r2SCAN predicts that BaCa2Cu2Si2 [R-3m] has a DOS within ~0.2 eV of EF of 0.539 states/eV per atom.

PBEsol predicts that ordered W0.5Mo0.5IrCo2 [Amm2, #38] (remark: without LO-TO splitting) has an ω_max(Γ) of 274 cm⁻¹.

HSE06 predicts that MoPt3 [R-3m] has a θD from elastic constants of 276.5 K.

PBEsol predicts that Co4FePd [Cm, #8] has an E_f of 0.07 eV atom⁻¹.

MS-B86bl predicts that Pt7Ta [Fm-3m, #225] (fixed TaIr7 cell) has a DOS within ~0.2 eV of EF of 0.884 states/eV per atom.

HSE06 predicts that CHf4N4V [I4mm, #107] has a max. atomic spin moment ms of 2.309 Bohr magnetons.

HSE12 predicts that ordered Mg0.5Cd0.5BeTe2 [P3m1, #156] has an average volume per atom of 27.9 A^3/atom.

r2SCAN gives Si3Ti2V [Amm2, #38] (biaxial ε∥ = -0.5%, (010) plane) a longest V–X distance (X = first-shell neighbor) of 2.831 Å and a perpendicular strain ε⊥ along the (010) normal of 0.457 %.

PBEsol gives In5PAs4 [I-4] (at 3 GPa) an average volume per atom of 26.2 A^3/atom.

optB88-vdW gives tantalum diselenide (TaSe2) [Fmm2, #42] (+2% (010) biaxial strain, out-of-plane dimension fixed) a DOS within ~0.2 eV of EF of 0.892 states/eV per atom, a Fermi velocity averaged over the Fermi surface of 2.351 10⁵ m/s, a strain-induced change in total energy of 11.55 meV/atom and a mean in-plane stress σ∥ (positive = tensile) of 3.771 GPa.

r2SCAN predicts that B2 AlPd [Pm-3m, #221] (biaxial ε∥ = +0.8%, (001) plane) (remark: doubtful: the k-mesh, or the interpolation on it, may be too coarse) has an average volume per atom of 14.2 A^3/atom.

rev-vdW-DF2 predicts that AuC6F5 [Cmcm, #63] has a median optical transition energy of 4.968 eV.

SevenNet-l3i5 (machine-learned potential) predicts that Cr5Mn [Cmmm, #65] (remark: without LO-TO splitting) has an ω_max(Γ) of 324 cm⁻¹.

LDA gives Bi2In2Sb2Se9 [C2/m, #12] a calculated lowest direct bandgap of 0.397 eV.

PBEsol predicts that orthorhombic CKNS has an average volume per atom of 20.5 A^3/atom. In the lab, CKNS (Pbcm) shows a volume of 20.93 Å³/atom (diffraction).

r2SCAN predicts that NbCo6Mo [P4/mmm] has a DOS within ~0.2 eV of EF of 0.874 states/eV per atom, a DOS spin polarization near EF of -53.61 % and a max. atomic spin moment ms of 1.609 Bohr magnetons.

SevenNet-0+D3(BJ) (machine-learned potential) gives C8H10INO [P-1] (remark: without LO-TO splitting) an ω_max(Γ) of 3206 cm⁻¹.

PET-OMat-S (machine-learned potential) predicts that Ge3PdPt5 [Amm2, #38] has a G_Hill of 27.30 GPa, a VRH-averaged elastic modulus E of 77.78 GPa, a VRH Poisson's ratio of 0.425, a longitudinal sound speed in the polycrystalline material of 3.705 km/s, a transverse elastic wave velocity in the polycrystal of 1.341 km/s and a θD from elastic constants of 180.7 K.

rVV10 gives NbRe2Se2Te4 [P3m1] a net spin moment of 0.12 μB per atom.

r2SCAN predicts that A15 PbV3 has a calculated density of 9.617 g cm⁻³, an average nearest-neighbor distance of 2.569 Å, an a of 4.991 Å and a mean bond length between the Pb site and its 12 nearest neighbours of 2.790 Å. When it is measured, a = 4.937 Å (diffraction).

PBEsol predicts that Mg2Mo4NiRh5 [I4/mmm, #139] (biaxial ε∥ = +1%, (001) plane) (remark: doubtful) has a strain-induced change in total energy of 2.991 meV/atom.

WC predicts that CaCuTe2 [P4/mmm, #123] has an average volume per atom of 26.1 A^3/atom.

BEEF-vdW gives AgIn2Sb [P4/mmm, #123] an E_f of 0.11 eV atom⁻¹.

PBEsol gives La2O6W [Pmn2_1, #31] (remark: without LO-TO splitting) an ω_max(Γ) of 876 cm⁻¹.

HSE06 predicts that Cu2HgS4Ti [I-42m, #121] (+1.5% axial strain in the [100] direction) has a calculated energy gap of 1.28 eV.

PBEsol+SOC gives AlHf2V [P4/mmm, #123] (fixed Hf2VIn cell) a DOS within ~0.2 eV of EF of 1.117 states/eV per atom, a max. atomic spin moment ms of 0.979 Bohr magnetons and a magnitude of the largest atomic orbital magnetic moment of 0.099 Bohr magnetons.

MACE-MPA-0 (machine-learned potential) gives tungsten carbide (WC) [I4_1/amd, #141] an E_f of 0.29 eV atom⁻¹. When WC (hexagonal, P-6m2) is measured, the formation enthalpy is -9.1 kcal/mol.

PBEsol gives Ta2Fe3Co [P63/mmc] a DOS within ~0.4 eV of EF of 1.254 states/eV per atom, a DOS spin polarization near EF of 5.05 % and a max. atomic spin moment ms of 0.995 Bohr magnetons.

PBEsol gives ordered PbZr0.5Ti0.5O3 [Pmm2, #25] (biaxial ε∥ = -1.5%, (001) plane) a perpendicular strain ε⊥ along the (001) normal of 2.852 %.

HSE06 predicts that ordered Sr0.25Ca0.75Po [Pm-3m, #221] has an average volume per atom of 36.4 A^3/atom.

HSE12+SOC gives InSn3 [I-42d] a calculated energy gap of 0.00 eV.

PBEsol predicts that H6NaPbRh [F-43m, #216] has a hole effective mass (harmonic mean over directions) of 0.961 m_0.